Calculated properties

PBEsol+DMFT predicts that Fe1 N3 Sr3 (space group P6₃/m) has a highest long-lived on-site d-electron moment in the paramagnetic (PM) phase of 2.248 μ_B and a largest instantaneous d-electron local moment of 2.615 μ_B.
As measured, undoped CaMoO4 (tetragonal scheelite, I41/a) has a band gap of 3.79 eV (powder, UV-vis diffuse reflectance). vdW-DF2 gives W substituting for Mo (site 1 of 2) in CaMoO4 (space group C2/m) (12.5% W) a calculated largest energy gap near the Fermi level of 4.031 eV and a calculated energy of the lowest unoccupied state relative to the highest occupied state of 4.031 eV.
SevenNet-l3i5 (machine-learned potential) gives Mo1 Ni14 V1 (space group Imm2) a ΔHf of -0.11 eV per atom.
DFT-PBEsol predicts that Cu1 Hf4 Rh1 (space group P4/mmm) has a C33 of 191.9 GPa, a C44 of 77.47 GPa, a ν_VRH of 0.312, an isotropic aggregate VP of 4.109 km/s, a polycrystalline transverse sound velocity of 2.150 km/s and a θD^el of 272.1 K.
optB88-vdW predicts that the point defect Cu_Cd in Cd1 In1 P1 S1 (space group R3m) (1/7 substitution) has a calculated largest energy gap near the Fermi level of 0.590 eV and a calculated energy of the lowest unoccupied state relative to the highest occupied state of 0.000 eV.
optB86b-vdW predicts that the point defect Y_Yb in MgZn2-type YbOs₂ (1/12 substitution) (remark: doubtful: it includes the strain energy of another functional's geometry) has a substitution energy E_sub of -0.71 eV.
DFT-HSE06 gives HfCo2Al5 (space group I4/mmm) a calculated energy gap of 0.00 eV.
SevenNet-l3i5 (machine-learned potential) gives Cu2 Ge3 O8 (space group C2/m) (remark: not the ground state) a ΔHf of -1.23 eV per atom.
DFT-PBEsol gives Co1 Pt1 Ti1 W1 (space group Pmmm) a density of states within about 0.4 eV of the Fermi energy of 0.874 states/eV per atom.
AM05 predicts that Ca3 Pt1 Sr1 (space group Pm3̄m) has a K0 of 29 GPa.
DFT-PBEsol predicts that the (010) surface of Co5CuAl6 (space group Cmmm) (12.1 Å film) has a vacuum work function of 4.78 eV.
MVS predicts that a neutral Ba vacancy in Ba2IrAgN (space group P4/mmm) (30-atom cell) has a density of states within about 0.4 eV of the Fermi energy of 0.386 states/eV per atom.
r2SCAN+rVV10 gives the (110) surface of IrCo2Al (space group P4/mmm) (7.4 Å film) (remark: doubtful) a density of states within about 0.2 eV of the Fermi energy of 0.696 states/eV per atom.
MACE-MPA-0 (machine-learned potential) predicts that a (101̄0) slab of Ru5 Ta1 (space group P6̄2m) (4.1 Å thick film) has a surface energy per unit area of 2.70 J/m².
DFT (LDA) gives a (110) slab of Mo3 Ti5 (space group P4/mmm) (9.0 Å thick film) a vacuum work function of 4.83 eV.
DFT-r2SCAN gives Cu4 La3 Ru2 (space group C2/m) a volume of 20.8 Å3/atom.